First-principles data

Pt3Ag2Cu in P-3m1
functional: hybrid DFT (HSE06)
volume per atom: 15.3 Å³/atom

HgZnSSe in Cm
functional: hybrid DFT (HSE06)
volume per atom: 24.4 Å³/atom

BeHg4S3Te2 in R3m
functional: r²SCAN+rVV10
volume per atom: 26.6 Å³/atom

tetragonal PdO in P42/mmc, uniaxially strained by +1% along [001]
functional: MACE-MPA-0 (machine-learned potential)
volume per atom: 13.0 Å³/atom
lab value: unstrained PdO (P42/mmc): volume = 12.23 Å³/atom (diffraction)

Ti2PdCu in P4/mmm
functional: MACE-MPA-0 (machine-learned potential)
remark: doubtful: it relaxed to a cell whose proportions differ from the given one's by over 8%
volume per atom: 15.2 Å³/atom

ZrNbSiC in P-6m2
functional: r²SCAN-L
volume per atom: 15.0 Å³/atom

NiCu2 in P-3m1
functional: hybrid DFT (HSE06)
volume per atom: 11.3 Å³/atom

PdPt5 in C2/m
functional: BEEF-vdW
volume per atom: 15.9 Å³/atom

Y3SeS2F3 in R32
functional: DFT-PBEsol
volume per atom: 16.8 Å³/atom

Ir4Sn7Pb in P-43m
functional: DFT-PBEsol
volume per atom: 21.6 Å³/atom

Ba2Au2Sn in Immm
functional: DFT (r2SCAN)
volume per atom: 30.5 Å³/atom

Zr6Nb in R-3
functional: DFT-PBEsol
volume per atom: 21.4 Å³/atom